Computed values

Li3ClI2 (Imm2)
functional: PET-OMAD-S (machine-learned potential)
volume: 27.3 Å³/atom

V2CGe (P63/mmc)
functional: SevenNet-0 (machine-learned potential)
volume: 11.9 Å³/atom

Na3LuCl6 (R3)
functional: DFT (PBEsol)
volume: 25.3 Å³/atom

GaAs (Cmc21)
functional: GFN1-xTB (tight binding)
volume: 24.1 Å³/atom
experiment: GaAs (F-43m): volume 22.59 Å³/atom (diffraction)

NaLiCu2S2 (Imm2)
functional: DFT (PBEsol)
volume: 16.1 Å³/atom

MgK2ZnH4F2 (I4/mmm)
functional: B3LYP
volume: 13.2 Å³/atom

InGa2AlP4 (P-42m)
functional: MS2
volume: 21.8 Å³/atom

Rh2PdAuNi4Ge4 (I4mm), biaxially strained by -0.8% in the (001) plane
functional: r2SCAN meta-GGA
volume: 13.3 Å³/atom

CaZrN2 (R-3m), +1% biaxial strain in the (0001) plane
functional: PET-OMat-S (machine-learned potential)
volume: 13.6 Å³/atom

MgYZn2In (I-4m2)
functional: r2SCAN meta-GGA
volume: 20.8 Å³/atom

Ga5AlSb6 (C222)
functional: HSE06 hybrid DFT
volume: 29.0 Å³/atom

Cd3ZnO4 (P-43m)
functional: LDA+U
volume: 14.3 Å³/atom